At the HSE06 level, Zn2Si2PSb3 (C2) (remark: without LO-TO splitting) shows an ω_max(Γ) of 443 1/cm.
According to GFN1-xTB (tight binding), Al2AsInP2 (P3m1) (+4.5% (10-10) biaxial strain) has a V/N of 24.3 Å3/atom.
At the PET-MAD-S 1.6+D3(BJ) (machine-learned potential) level, CsH2P (Cm) shows a formation energy of -0.39 eV per atom.
Experiment gives Fe2MnSn (P63/mmc) a saturation moment per atom of 1.468 μB (polycrystal, 10 K). At the HLE17 level, Fe2MnSn (Fm-3m) (remark: not the ground state) shows a net spin moment of 1.96 Bohr magnetons per atom.
According to r2SCAN, Fr2CuAgTiS4 (C222) has a min. optical phonon freq. at Γ (imag. as negative) of 21.10 1/cm.
At the MACE-MPA-0 (machine-learned potential) level, AlO3Sc (P21/m) shows a formation energy of -3.44 eV per atom.
According to PBEsol, Pb5Si3 (Amm2) has a min. optical phonon freq. at Γ (imag. as negative) of -27.76 1/cm.
According to PBEsol, CuAl (Pmmn) (on the lattice of AgAl) has a nearest-neighbor distance averaged over all atoms of 2.662 angstrom and a mean Cu-site bond distance (CN = 12) of 2.833 angstrom.
At the PBEsol level, AgAuIn3Sn (Pmm2) (under 1.5 GPa) (remark: without LO-TO splitting) shows an ω_max(Γ) of 158 1/cm.
At the r2SCAN level, Ca2N4SeSr6 (R3m) (-0.8% (0001) biaxial strain) shows a strain-induced change in total energy of 0.850 meV/atom and a mean in-plane stress σ∥ (positive = tensile) of -0.645 GPa.
When WO2 (P21/c) is measured, the volume is 11.09 Å³/atom (diffraction). According to r²SCAN+D3(BJ), WO2 (C2/c) has a V/N of 11.0 Å3/atom.
According to TPSSh, Rb2Mg2PSb (P4mm) has a theoretical smallest direct gap of 1.919 eV.